* B₂BaSe₄ (P4/nbm, tetragonal): PBE atomic volume 25.2 A^3/atom
* Ca₂CuMnSi₂ (P-4m2, tetragonal): r²SCAN maximum on-site magnetic moment 3.66 μB, magnetization 0.39 T, absolute spin polarisation at the Fermi level 99 %, energy change from FM to the most stable non-FM ordering 6 meV per magnetic atom
* CrGd₃S₆ (C2/m, monoclinic): PBE calculated energy gap 0.58 eV
* CsF₄Fe (P4/mbm, tetragonal): r2SCAN+rVV10 atomic volume 16.1 A^3/atom
* Cr₄Sb₄TeZn (P3m1, trigonal): r²SCAN maximum on-site magnetic moment 3.33 μB, magnetization 0.00 T, absolute spin polarisation at the Fermi level 26 %, energy change from FM to the most stable non-FM ordering -80 meV per magnetic atom
* TlSnF7 (R3): optB86b-vdW volumetric mass density 5.97 g cm⁻³, E_hull (compound itself excluded from the hull) 86 meV/atom
* F₆MnTh (Fm-3m, cubic): r2SCAN+U calculated energy gap 4.37 eV
* YNi4B4 (P42/nmc): r²SCAN calculated energy gap 0.00 eV
* CrMnO₆Sb (P312, trigonal): PBE net magnetic moment μ 0.00 μ_B/atom
* MgS (P6₃mc, hexagonal): r2SCANh atomic volume 22.6 A^3/atom; vs measured: MgS (Fm-3m): volume = 17.61 Å³/atom (diffraction)
* spinel CdIn₂Se₄ (Fd-3m, cubic): r2SCAN+rVV10 net magnetic moment μ 0.00 μ_B/atom
* Cl₅Co₂Cs (P31m, trigonal): r2SCAN+U+rVV10 fit to orders, mean field Néel temperature in the mean-field approximation from a fit to the energies of magnetic configurations 43 K
* Ti5Ru7Sn3 (P3m1): r²SCAN atomic volume 15.3 A^3/atom
* CoFeSe₄ (P2/m, monoclinic), spin-paired calculation: r²SCAN atomic volume 16.7 A^3/atom
* O₆SrTa₂ (P-31m, trigonal): HSE06 calculated energy gap 6.05 eV; vs measured: O6SrTa2 (orthorhombic, Pnma): band gap = 4.4 eV
* Ca3La3Sb4 (P4/nmm): r²SCAN atomic volume 33.2 A^3/atom
* LaH(CN₂) (P2₁/m, monoclinic): PBEsol volumetric mass density 4.70 g cm⁻³
* Na₂SiSn (C2/c, monoclinic): r²SCAN atomic volume 27.0 A^3/atom
* CuGeLiMn (F-43m, cubic): r²SCAN E_hull (compound itself excluded from the hull) 69 meV/atom
* Cl₇Pb₂Y (Cmc2₁, orthorhombic): HSE06 calculated smallest direct band-gap energy E_g,dir 4.81 eV
* CuAu3S4 (C2/m): r2SCAN+rVV10 formation energy per atom -0.10 eV per atom
* AgIn₅Se₈ (P-42m, tetragonal): HSE06 calculated smallest direct band-gap energy E_g,dir 1.27 eV; vs measured: band gap = 1.1 eV (polycrystal, UV-vis absorption edge)
* LiP₂S₆Ti (C2, monoclinic), double counting: following, kelvin: 600: PBEsol+DMFT at 600 K, paramagnetic DMFT long-time local moment along one axis in the paramagnetic state, maximum over sites 1.0 μB, maximum root-mean-square z component of the instantaneous local moment in DMFT 1.50 μB
* Sc2SbS (R-3m): PBE G-modulus 47 GPa, Young's modulus 118 GPa